First-principles data

At the r2SCAN+rVV10 level, Ga substituting for Al (4-fold site) in La2PdAl2 (C2/m) (1 in 12) shows a N(E) within ~0.4 eV of E_F of 0.703 states/eV per atom.
At the HISS level, a neutral Ge-on-Se antisite (site 1 of 5) in Sn3Ge2Se10 (P-3m1) (45-atom cell) shows a N(E) within ~0.4 eV of E_F of 0.283 states/eV per atom.
According to HSEsol, a Ru-for-Rh substitution (Ru_{Rh}) in Sr₂Rh₂Ga₃ (C2/m, monoclinic) (1 of 8 replaced) (remark: doubtful: the cells may differ in a second way, such as a distortion that only some of them made, so their differences needn't come from the stated change) has a N(E) within ~0.4 eV of E_F of 0.313 states/eV per atom.
At the HSE06 level, a neutral In vacancy in Sr2InSbO6 (P21/c) (40-atom cell) shows a theoretical maximum gap around the Fermi energy of 2.478 eV, a theoretical highest occupied to lowest unoccupied eigenvalue gap of 0.170 eV, a total spin moment m_s of the cell of 3 μB and a largest atomic spin magnetic moment of 0.573 μB. In experiments on Sr2InSbO6 (P21/c), the optical gap is 4.0 eV (roughly, leaving aside a weak absorption at lower energies, at room temperature, by diffuse reflectance, on a powder).
At the GGA-PBEsol level, Sr substituting for Ba in BaPt4In (F-43m) (1 in 4) shows a N(E) within ~0.4 eV of E_F of 0.379 states/eV per atom.
At the EV93 level, B₄PAs₂Sb(010) surface (Cm, monoclinic) (3.4 Å slab) shows a theoretical E_g^dir of 1.446 eV.
At the HSE06 level, a (101) surface slab of La₂PdGa₁₀ (~13 Å thick, indexed on the ordered crystal's axes, outermost Ga replaced by In) shows a work function Φ of 3.98 eV.
According to EAM (force field), MoPt₃Ni₃(0001) surface (P6₃/m, hexagonal) (6.4 Å slab) has an E_surf of 2.20 J m⁻².